PET-OMat-S (machine-learned potential) predicts that Ge3N8Si3 in P-6 has a cell volume per atom of 12 Å^3/atom. vdW-DF predicts that CGe2Si3 in P3m1 (-1.5% biaxial strain in the (10-10) plane) has a near-Fermi-level density of states (DOS, window half-width ≈ 0.2 eV) of 0.105 states/eV per atom. DFT-LDA gives a 2D form of BiI6Sb (remark: without LO-TO splitting) a maximum zone-center phonon frequency (no LO-TO splitting) of 175 cm⁻¹. MACE-MPA-0 (machine-learned potential) gives MnNiP in P-62m a formation energy per atom of -0.6 eV atom⁻¹. SevenNet-l3i5 (machine-learned potential) predicts that WMoCoB2 in Cmmm has a formation energy per atom of -0.4 eV atom⁻¹. DFT (PBEsol) predicts that a 2D form of S3Sb2 (+0.75% biaxial strain in its plane) has a conduction band minimum below the vacuum level of 4.3 eV. DFT-LDA predicts that CsCl-type RuSc (+1% biaxial strain in the (111) plane) has a cell volume per atom of 16 Å^3/atom. In the lab, unstrained RuSc (Pm-3m) shows a volume of 16.43 Å³/atom (diffraction). PBE+D3(BJ)-ATM predicts that VS in Cmcm has a near-Fermi-level density of states (DOS, window half-width ≈ 0.4 eV) of 0.743 states/eV per atom. CHGNet 0.3.0 (machine-learned potential) gives rock-salt PbTe (+1.5% uniaxial strain along [111], other dimensions held) (remark: without LO-TO splitting) a maximum zone-center phonon frequency (no LO-TO splitting) of 34 cm⁻¹. Experiment gives unstrained PbTe (rock salt, Fm-3m) a highest zone-centre phonon of 18 cm⁻¹ (5 K, optical spectroscopy). DFT-LDA predicts that S7SeSn4 in R3m has an electron band mass of 0.37 m0. rev-vdW-DF2 gives a 2D form of S2W a theoretical band-gap energy of 1.9 eV. rSCAN gives tetragonal CsI3Sn (remark: doubtful: it includes the strain energy of another functional's geometry) a formation energy per atom of -1.2 eV atom⁻¹. PBE+D3(BJ) predicts that MgO2Zn in Pmn21 (-1.5% uniaxial strain along [001]) has a strain energy of 0.937 meV per atom and a stress along the uniaxial loading direction (positive for tension) of -1.647 GPa. DFT (PBEsol) predicts that C4Ge2HfSi5 in P3m1 has a ρ of 5.084 g/cm³, a mean nearest-neighbour (NN) spacing of 1.980 Å, a unit-cell edge length a of 3.272 Å, a unit cell dimension c of 18.04 Å and an average of the 3 shortest interatomic distances from the Hf site of 2.106 Å. WC gives CoFe in Cmmm (+3% uniaxial strain along [100]) a net magnetic moment μ of 2.2 Bohr magnetons per atom. Experimentally, unstrained CoFe (CuZn type, Pm-3m) has a saturation moment per atom of 2.35 μB (0 K, ordered state). MACE-MPA-0 (machine-learned potential) gives AlBiN8Sc6 in Pmm2 a formation energy per atom of -1.4 eV atom⁻¹. SevenNet-l3i5 (machine-learned potential) predicts that double perovskite Ba2CoMoO6 (-1% biaxial strain in the (001) plane) has a cell volume per atom of 14 Å^3/atom. In the lab, unstrained Ba2CoMoO6 (Fm-3m) shows a volume of 13.22 Å³/atom (diffraction). PBE0@PBE predicts that CdO3Zn2 in Cm (+2.25% shear strain between [100] and [010]) has a theoretical minimum vertical band gap of 2.514 eV. SevenNet-0 (machine-learned potential) predicts that CdCu2O4 in I41/amd (remark: without LO-TO splitting) has a maximum zone-center phonon frequency (no LO-TO splitting) of 567 cm⁻¹. DFT (PBE) predicts that C4NbTa3 in Cmmm (-1.5% uniaxial strain along [001]) has a cell volume per atom of 11 Å^3/atom. PET-MAD-S 1.6 (machine-learned potential) gives a 2D form of Al2BN3 (remark: without LO-TO splitting) a maximum zone-center phonon frequency (no LO-TO splitting) of 1170 cm⁻¹. revPBE gives Al2Cu in P-3m1 (+0.5% uniaxial strain along [1-100]) a lowest optical phonon frequency at Γ (imaginary shown as negative) of 153.4 cm⁻¹. DFT (PBEsol) predicts that Cd2SnTi12Tl in P-6m2 has a formation energy per atom of -0.1 eV atom⁻¹. DFT (PBEsol) gives t-HfO2 (+3% uniaxial strain along [001]) a lowest optical phonon frequency at Γ (imaginary shown as negative) of 63.58 cm⁻¹ and an average electronic part of the relative permittivity of 5.074. Measurements on unstrained HfO2 (phase not stated) find an electronic permittivity of 4 (refractive index squared). PBE+U predicts that Gd6O12W in R-3 has a unit-cell edge length a of 10.01 Å and a unit cell dimension c of 9.561 Å. DFT (PBE) gives Al5Ir in C2/m a cell volume per atom of 15 Å^3/atom. DFT (PBE) gives L12 Pt3In in Pm-3m a B_0 of 197 GPa. DFT (PBEsol) gives CaGa2S4 in Cccm (-0.75% uniaxial strain along [100]) a first-shell Ca bond distance (max.) of 3.006 Å and an average Poisson strain of 0.171 %. DFT (PBE) gives I3PSc2 in P4/mmm a near-Fermi-level density of states (DOS, window half-width ≈ 0.2 eV) of 0.456 states/eV per atom, a G_Hill of 26.98 GPa, an E_Hill of 67.50 GPa, a C11 of 98.53 GPa, a C12 of 23.93 GPa and a C13 of 9.33 GPa. DFT-LDA predicts that Re2Se7TeW2 in Pm has a near-Fermi-level density of states (DOS, window half-width ≈ 0.4 eV) of 0.384 states/eV per atom. DFT (PBE) predicts that HgMg2Se3 in P-3m1 has a cell volume per atom of 22 Å^3/atom. DFT (PBE) predicts that CoGeTi in P-62m (+1.2% biaxial strain in the (11-20) plane) has a unit-cell edge length a of 6.211 Å, a unit cell dimension c of 3.802 Å, a ρ of 7.120 g/cm³, a mean nearest-neighbour (NN) spacing of 2.471 Å, a shortest center-to-vertex distance in the Co coordination polyhedron of 2.382 Å and a first-shell Co bond distance (max.) of 3.025 Å. As measured, unstrained CoGeTi (Fe2P type, P-62m) has a = 6.222, c = 3.728 Å.